DFT results

Calculations on the alpha-Co(0001) surface (P63/mmc) with r2SCAN meta-GGA yield a vacuum work function of 5.00 eV. Experimentally, the (0001) surface of Co (P63/mmc) has a work function of 5.1 eV (hcp, (0001) face, 300 K, photoemission). With r2SCAN meta-GGA, we obtain for the RuCoY(011) surface (Imma) a vacuum work function of 2.70 eV. With r2SCAN meta-GGA, we obtain for the CuNi4Co(021) surface (Pmmm) a vacuum work function of 4.69 eV. With r2SCAN meta-GGA, we obtain for the NbZrSi(101) surface (Pnma) a vacuum work function of 3.83 eV. With r2SCAN meta-GGA, we obtain for the (001) surface of FePd2Ga7 (I4/mmm) a vacuum work function of 4.31 eV. Calculations on the Rh2BiO6(100) surface (Pnnm) with r2SCAN meta-GGA yield a vacuum work function of 5.40 eV. With r2SCAN meta-GGA, we obtain for the Cr2Ti5C7(2-11) surface (P-1) a vacuum work function of 4.28 eV. Calculations on the Ga2MnCu3Se6(100) surface (Fdd2) with r2SCAN meta-GGA yield a vacuum work function of 5.41 eV. Calculations on the Rh2V3(103) surface (I4/mmm) with r2SCAN meta-GGA yield a vacuum work function of 4.11 eV. Calculations on the B1 ZrN(100) surface with r2SCAN meta-GGA yield a vacuum work function of 2.10 eV. Experiment gives ZrN (Fm-3m) a work function of 3.9 eV. Calculations on the Ta2HfC2(01-15) surface (R-3m) with r2SCAN meta-GGA yield a vacuum work function of 4.12 eV. Calculations on the (100) surface of Zr3TaTc4C4 (Pma2) with DFT (PBEsol) yield a vacuum work function of 4.17 eV.